Task: estimate the GGA-PBEsol result for the Sc_{Pt} defect (11-fold site) in Pt2Si in P31m, #157 (1 in every 18 substituted).
Answer: lattice constant a 6.469 Å, lattice constant c 3.633 Å, mean distance from the doped site to its 11 nearest neighbours 2.873 Å and change in volume per atom 1.185 %

Q: What does r2SCAN meta-GGA give for CoIn3 in P4_2/mnm, #136?
A: The lattice constant a is 6.813 Å, the lattice constant c is 7.078 Å, the density is 8.156 g/cm³, the mean distance to the nearest neighbour is 2.596 Å and the mean distance from Co to its 9 nearest neighbours is 2.682 Å.
As measured, it has a = 6.829, c = 7.094 Å (diffraction).

Task: estimate the GGA-PBEsol result for the Fe_{Mn} defect in Cu2MnZrS4 in Fmm2, #42 (1 in every 4 substituted).
Answer: lattice constant a 7.601 Å, lattice constant b 7.620 Å, lattice constant c 10.64 Å, mean distance from the doped site to its 4 nearest neighbours 2.263 Å and change in volume per atom -0.773 %

Task: estimate the r2SCAN meta-GGA result for the Ni_{Pt} defect (site 1 of 4) in La3YPt8 in Cm, #8 (1 in every 24 substituted).
Answer: lattice constant a 9.533 Å, lattice constant b 5.502 Å, lattice constant c 9.460 Å, mean distance from the doped site to its 6 nearest neighbours 2.627 Å and change in volume per atom -0.716 %

Task: estimate the HSE06 hybrid DFT result for FrLiZnPo2 in I-4m2.
Answer: lattice constant a 4.631 Å and lattice constant c 16.29 Å

Q: What does r2SCAN meta-GGA give for the In_{Si} defect (site 4 of 7) in GeSi7C7Sn in P3m1, #156 (1 in every 21 substituted)?
A: The lattice constant a is 3.226 Å, the lattice constant c is 21.77 Å, the mean distance from the doped site to its 3 nearest neighbours is 2.202 Å and the change in volume per atom is 2.043 %.

Q: What does r2SCAN meta-GGA give for the Ta_{Ti} defect (site 1 of 3) in Ti10Ga6C in P-31m, #162 (Ta doping level: 3.33%)?
A: The lattice constant a is 7.585 Å, the lattice constant c is 5.295 Å, the mean distance from the doped site to its 8 nearest neighbours is 2.693 Å and the change in volume per atom is 0.155 %.

Q: What does r²SCAN+D3(BJ) give for the Cu_{In} defect in Bi2Te3-type In2Te3 in R-3m, #166 (1 in every 14 substituted)?
A: The lattice constant a is 4.260 Å, the lattice constant c is 28.62 Å, the mean distance from the doped site to its 6 nearest neighbours is 2.831 Å and the change in volume per atom is -2.733 %.

Task: estimate the r2SCAN meta-GGA result for CsPbCl2Br in Cmmm, #65.
Answer: lattice constant a 11.07 Å, lattice constant b 11.07 Å and lattice constant c 6.023 Å

Q: What does GGA-PBEsol give for a (001) thin film of Ti4Nb2Mo (~12 Å slab cut parallel to the {11-20} planes of the hexagonal parent structure)?
A: The lattice constant a is 2.826 Å, the lattice constant b is 6.879 Å, the mean distance to the nearest neighbour is 2.620 Å and the height between the outermost atoms is 10.68 Å.

Task: estimate the r2SCAN meta-GGA result for La2Pd2Cu in Immm, #71.
Answer: lattice constant a 4.591 Å, lattice constant b 5.669 Å and lattice constant c 8.558 Å

Q: What does r²SCAN+D3(BJ) give for the Sb_{Se} defect (site 3 of 7) in ordered TaWS0.5Se3.5 in P3m1, #156 (1 in every 21 substituted)?
A: The lattice constant a is 3.362 Å, the lattice constant c is 25.84 Å, the mean distance from the doped site to its 3 nearest neighbours is 2.748 Å and the change in volume per atom is 0.633 %.

Q: What does r2SCAN meta-GGA give for the Li_{Ag} defect (next to 4 Ag, 5 Al and 4 Cu) in Ag3CuAl3 in I4mm, #107 (1 in every 15 substituted)?
A: The lattice constant a is 2.953 Å, the lattice constant c is 24.73 Å, the mean distance from the doped site to its 13 nearest neighbours is 2.796 Å and the change in volume per atom is -0.519 %.

Task: estimate the rVV10 result for As4Se3 in R-3m, #166.
Answer: lattice constant a 3.866 Å and lattice constant c 38.99 Å

Q: What does r2SCAN meta-GGA give for Ti substituting for Ge in ilmenite-type MgGeO3 in R-3 (1 in 8)?
A: The lattice constant a is 4.961 Å, the lattice constant c is 13.74 Å, the mean distance from the doped site to its 6 nearest neighbours is 1.967 Å and the change in volume per atom is 0.724 %.

Q: What does r²SCAN+D3(BJ) give for Ta7Se12 in C2/m, #12?
A: The lattice constant a is 5.952 Å, the lattice constant b is 10.31 Å and the lattice constant c is 13.10 Å.

Q: What does r2SCAN meta-GGA give for S substituting for As (site 4 of 5) in In3GaAs4 in Amm2 (1 in 16)?
A: The lattice constant a is 4.251 Å, the lattice constant b is 16.98 Å, the lattice constant c is 12.02 Å, the mean distance from the doped site to its 4 nearest neighbours is 2.658 Å and the change in volume per atom is 0.555 %.

Q: What does HSE06 hybrid DFT give for Fr2TeCl6 in Fm-3m, #225?
A: The lattice constant a is 10.88 Å, the density is 4.061 g/cm³, the mean distance to the nearest neighbour is 2.831 Å and the mean distance from Fr to its 12 nearest neighbours is 3.849 Å.

Q: What does r2SCAN meta-GGA give for the Se_{P} defect in Sr3MgP in Pm-3m, #221 (1 in every 8 substituted)?
A: The lattice constant a is 5.928 Å, the mean distance from the doped site to its 6 nearest neighbours is 3.025 Å and the change in volume per atom is 0.405 %.

Q: What does r2SCAN meta-GGA give for the N_{O} defect (site 3 of 3) in BeV2O6 in C2, #5 (N doping level: 8.33%)?
A: The lattice constant a is 9.225 Å, the lattice constant b is 3.696 Å, the lattice constant c is 6.284 Å, the mean distance from the doped site to its 3 nearest neighbours is 1.971 Å and the change in volume per atom is 1.556 %.

Task: estimate the r2SCAN meta-GGA result for the Ag_{Pt} defect (site 1 of 2) in Ti6Pt7Al16 in Fm-3m, #225 (1 in every 7 substituted).
Answer: lattice constant a 12.19 Å, mean distance from the doped site to its 8 nearest neighbours 2.577 Å and change in volume per atom 0.775 %

Task: estimate the r2SCAN meta-GGA result for Sc2CoAl8 in P4/mmm, #123.
Answer: lattice constant a 4.094 Å and lattice constant c 10.74 Å

Task: estimate the r2SCAN meta-GGA result for the O_{N} defect in Zr8C5N3 in R-3m, #166 (1 in every 6 substituted).
Answer: lattice constant a 6.599 Å, lattice constant c 16.17 Å, mean distance from the doped site to its 6 nearest neighbours 2.382 Å and change in volume per atom 0.020 %

Task: estimate the r2SCAN meta-GGA result for the Cd_{Mg} defect in Mg2Cu3Ge in P6_3/mmc, #194 (1 in every 12 substituted).
Answer: lattice constant a 5.025 Å, lattice constant c 7.970 Å, mean distance from the doped site to its 16 nearest neighbours 2.956 Å and change in volume per atom 0.260 %